Compound; Space group; Case; Theory; Remark; Computed energy band gap [eV]; measured
Y-Ag compound Y5Ag; P4/mmm; (101) surface plane, film 13.6 angstroms in thickness; hybrid DFT (HSE06); -; 0.00; -
Rb3LaCl6 (rubidium lanthanum chloride); C2/m; (010) surface plane, film 12.0 angstroms in thickness; TM; -; 4.63; -
HfVGa; -; (100) film, about 9 Å thick (on the ordered crystal's own axes); hybrid DFT (HSE06); -; 0.00; -
MnAu2Sn6; Immm; (100) surface, 9.0 Å film; DFT (r2SCAN); -; 0.00; -
Zr4RuAlC2 (zirconium ruthenium aluminum carbide); P-6m2; (11-20) surface plane, film 6.5 angstroms in thickness; PBEsol+DMFT; -; 0.00; -
Zr2NiP2 (zirconium nickel phosphide); P6_3/mmc; (10-10) surface plane, film 6.5 angstroms in thickness; PBEsol+DMFT; -; 0.00; -
Au-Cu-Sn compound Au2CuSn3; P6_322; (11-20) surface plane, film 7.4 angstroms in thickness; HISS; -; 0.00; -
Sc3Rh; Pnma; (100) surface, 9.8 Å film; hybrid DFT (HSE06); -; 0.00; bulk Sc3Rh (phase not stated): band gap = 0 eV (a metal, no gap)
BaBiSbO4; C2/m; -; MS0; -; 3.04; -
K2CdSbH; P2_1/m; -; DFT (r2SCAN); -; 1.21; -
V-W-Cr compound V2WCr3; Cmmm; (100) surface plane, film 8.3 angstroms in thickness; HSEsol; -; 0.00; -
Ti-Au-Zn compound TiAuZn2; F-43m; -; DFT-PBEsol; -; 0.00; -
Sn2PtSe6 (tin platinum selenide); R-3; sheet, layer count 1; HSEsol; -; 2.08; -
Nb5S4 (niobium sulfide); I4/m; (101) surface plane, film 6.2 angstroms in thickness; hybrid DFT (HSE06); -; 0.00; -
Au3Ag2In; Pmmn; -; HISS; -; 0.00; -
Sc-Mn-Cu compound Sc5MnCu4; P4/mmm; (110) surface plane, film 4.5 angstroms in thickness; hybrid DFT (HSE06); -; 0.00; -
Pd3Ni3AgAu2In6; R3; -; HISS; -; 0.00; -
Pb3Sn2SeTe4; I4/mmm; (110) surface, 12.6 Å film; r²SCAN+rVV10; -; 0.66; -
Nb-W-Mo compound Nb5W4Mo; P4/mmm; (110) surface plane, film 9.1 angstroms in thickness; hybrid DFT (HSE06); -; 0.00; -
ruthenium dinitride (RuN2); Pnnm; (100) surface plane, film 6.1 angstroms in thickness; HSEsol+SOC; -; 0.00; -
Y-Pt-In-Al compound Y2Pt4InAl; -; (10-10) film, ~8 Å thick, outermost Pt replaced by Ag; HISS; -; 0.00; -
Mg5Au4Ge (magnesium gold germanide); P4/mmm; (101) surface plane, film 9.5 angstroms in thickness; v2-sregTM; -; 0.00; -
Mo4AlS8 (molybdenum aluminum sulfide); I-4m2; (001) surface plane, film 14.5 angstroms in thickness; hybrid DFT (HSE06); doubtful; 0.53; -
Mg3La; -; (0001) film, about 8 Å thick, with Cd for the outermost La; DFT-PBEsol; -; 0.00; -
dicalcium nitride hydride (Ca2NH); Fd-3m; -; hybrid DFT (HSE06); -; 2.46; -
GeSi5; R32; (10-11) surface, 11.1 Å film, hydrogen-capped; HISS; -; 2.07; -
Hg-Sn-Bi compound HgSnBi2; Fm-3m; (110) surface plane, film 13.5 angstroms in thickness; HISS+SOC; -; 0.00; -
HgSe; Pmmn; (100) surface, 10.8 Å film; HISS+SOC; -; 1.47; bulk HgSe (F-43m): band gap = 0.0 eV (zero-gap material)
Ti-Au compound TiAu4; I4/m; (100) surface plane, film 9.7 angstroms in thickness; DFT (LDA); -; 0.00; -
α-cuprous aluminum tetrabromide; -; (101) surface plane, film 5.0 angstroms in thickness; GAM; -; 2.95; bulk CuAlBr4 (P-42c): optical gap = 4.39 eV (powder, diffuse reflectance onset)
Cs2RbScF6 (cesium rubidium scandium fluoride); -; (110) film, approximately 13 Å thick, indexed in the ordered unit cell, with Cl on the outermost F sites; hybrid DFT (HSE06); -; 4.65; -
Mn-Pd-Co compound MnPdCo6; P-6m2; -; DFT-PBEsol; -; 0.00; -